Simulation summary

As measured, Al0.75Ga0.25N (alloy, wurtzite, P63mc) has a band gap of 5.25 eV (film, 300 K, deep-UV photoluminescence). GaAl<sub>3</sub>N<sub>4</sub> in Amm2, no. 38 (-1% uniaxial strain along [100]) was studied in evGW0@PBEsol, where its computed E<sub>g</sub>^dir equals 4.803 eV. NaBaSeF in P4/nmm, no. 129 was studied in r2SCAN, where its ε(0) equals 10.5. Within r2SCAN, SrSiF<sub>6</sub> in Fm-3m, no. 225 (on the lattice of SrTiF6) is found to have a mean nearest-neighbor separation of 1.821 Å and an average Si-site bond length (6 nearest neighbors) of 1.714 Å. Within PET-OMat-S (machine-learned potential), La<sub>2</sub>MgScNi<sub>4</sub>Ga<sub>4</sub> in C2/m, no. 12 is found to have a B<sub>0</sub> of 82 GPa. MgLu<sub>2</sub>O<sub>4</sub> in Imma, no. 74 was studied in PET-OMAD-S (machine-learned potential), where its mean atomic volume equals 13.0 Å3/atom. Within r2SCAN, Pb<sub>5</sub>S<sub>4</sub>Se in I4/mmm, no. 139 is found to have a formation energy per atom of -0.68 eV atom⁻¹. La<sub>3</sub>In<sub>2</sub>Ge in P-3m1, no. 164 was studied in optB88-vdW (remark: doubtful: it includes the strain energy of another functional's geometry), where its formation energy per atom equals -0.60 eV atom⁻¹. Within LDA, Zr<sub>2</sub>CO in R-3m, no. 166 is found to have an electronic density of states near the Fermi level (within about 0.2 eV) of 0.298 states/eV per atom and an avg. Fermi velocity v<sub>F</sub> of 6.623 10⁵ m/s. Within OFR2, In2GaAlP3Sb in Cm is found to have a mean atomic volume of 24.7 Å3/atom. Within r2SCAN, CdSiP<sub>2</sub> in I-42d, no. 122 (+2% biaxial strain in the (100) plane, other dimensions held) is found to have an ε(0) of 12.6. AlN in F-43m, no. 216 (+1.2% shear strain between [001] and [110]) was studied in BEEF-vdW, where its wavenumber of the lowest-lying optical phonon at the Brillouin zone centre (negative if imaginary) equals 634.5 cm-1. Pb<sub>2</sub>Si in P3m1, no. 156 was studied in MS0, where its mean atomic volume equals 33.3 Å3/atom. Within DD-RSH-CAM, Al<sub>4</sub>CO<sub>4</sub> in Cmc2<sub>1</sub>, no. 36 (+1.5% uniaxial strain along [001]) is found to have a computed band-gap energy of 6.60 eV. Within r2SCAN, ScGaN<sub>2</sub> in Cm, no. 8 (remark: without LO-TO splitting) is found to have a highest Γ-point phonon frequency of 706 cm-1. InGa3Al2Sb6 in P3m1 was studied in PET-OMat-S (machine-learned potential) (remark: without LO-TO splitting), where its highest Γ-point phonon frequency equals 306 cm-1. Ge5SiN8 in F-43m (+1.5% biaxial strain in the (111) plane) was studied in r2SCAN, where its a equals 8.206 Å, its mass density equals 6.051 g/cc, its mean nearest-neighbor separation equals 1.894 Å, its shortest N nearest-neighbour distance equals 1.810 Å, its longest center-to-vertex distance in the N coordination polyhedron equals 2.024 Å and its strain component in the direction normal to (111) equals -0.432 %. In experiments on NiWO4 (P2/c), the ordered moment is 2.25 μB (for Ni, by neutron diffraction, on a single crystal). wolframite NiWO<sub>4</sub> (-1% biaxial strain in the (001) plane) was studied in PBEsol (remark: not the ground state), where its highest spin moment of any atom equals 1.518 μ_B, its energy relative to the unstrained structure equals 1.960 meV/atom and its average in-plane stress (tensile positive) equals -3.043 GPa. Ba2TlVO6 in I4/m was studied in r2SCAN (remark: doubtful), where its orientationally averaged effective hole mass (harmonic average) equals 0.787 m₀, its polycrystalline shear modulus in the Voigt-Reuss-Hill approximation equals 69.11 GPa, its Young's modulus (Voigt–Reuss–Hill average) equals 178.9 GPa, its elastic constant C<sub>11</sub> equals 237.7 GPa and its elastic constant C<sub>12</sub> equals 97.93 GPa. Within PBEsol+DMFT, MgMn<sub>3</sub>AuSn in R3m, no. 160 (remark: not the ground state) is found to have a largest long-lived d-shell local moment in the paramagnetic state of 2.125 μ_B and an instantaneous d-shell moment (maximum over sites) of 2.757 μ_B. Within PBEsol, MgPdGa in I4mm, no. 107 is found to have an electronic density of states near the Fermi level (within about 0.2 eV) of 0.282 states/eV per atom, an avg. Fermi velocity v<sub>F</sub> of 8.612 10⁵ m/s, a polycrystalline shear modulus in the Voigt-Reuss-Hill approximation of 40.89 GPa, a Young's modulus (Voigt–Reuss–Hill average) of 106.9 GPa, an elastic constant C<sub>11</sub> of 129.7 GPa and an elastic constant C<sub>12</sub> of 103.4 GPa. Within AM05, Mg<sub>2</sub>SiGeSb<sub>4</sub> in I-4, no. 82 is found to have a mean atomic volume of 30.8 Å3/atom. Within PET-OMat-S (machine-learned potential), Al<sub>2</sub>TeS in R3m, no. 160 (remark: doubtful: it relaxed to a cell whose proportions differ from the given one's by over 8%) is found to have a wavenumber of the lowest-lying optical phonon at the Brillouin zone centre (negative if imaginary) of 71.53 cm-1. rutile RuO<sub>2</sub> (-2.25% biaxial strain in the (001) plane) was studied in HSE06, where its electronic density of states near the Fermi level (within about 0.2 eV) equals 0.169 states/eV per atom, its energy relative to the unstrained structure equals 16.81 meV/atom and its average in-plane stress (tensile positive) equals -12.11 GPa. BaLaPd<sub>2</sub>Ga<sub>2</sub> in P-3m1, no. 164 was studied in HSE06, where its computed band-gap energy equals 0.00 eV. Within r2SCAN, Ca<sub>2</sub>AlSbO<sub>6</sub> in C2/m, no. 12 is found to have a formation energy per atom of -2.79 eV atom⁻¹. Ca<sub>3</sub>In<sub>2</sub>Al in Cmmm, no. 65 was studied in rev-vdW-DF2, where its electronic density of states near the Fermi level (within about 0.2 eV) equals 0.433 states/eV per atom. WGe2 in I4/mmm was studied in SevenNet-0 (machine-learned potential), where its formation energy per atom equals -0.02 eV atom⁻¹. Ag<sub>6</sub>In in C2/m, no. 12 was studied in r2SCAN+SOC, where its electronic density of states near the Fermi level (within about 0.2 eV) equals 0.267 states/eV per atom. Sr<sub>3</sub>S<sub>2</sub>Se in P-3m1, no. 164 was studied in LDA, where its conduction-band effective mass equals 0.36 m₀. Within HSE06, Mg<sub>3</sub>BN<sub>3</sub> in P6<sub>3</sub>/m, no. 176 is found to have a conduction-band effective mass of 0.33 m₀. Cd<sub>2</sub>Zn<sub>4</sub>S<sub>2</sub>TeSe<sub>3</sub> in C2, no. 5 (on the lattice of Mg2Zn4S2TeSe3) was studied in PBEsol, where its computed band-gap energy equals 0.95 eV. Within PBEsol, beta-MoB2 in R-3m (remark: without LO-TO splitting) is found to have a highest Γ-point phonon frequency of 927 cm-1.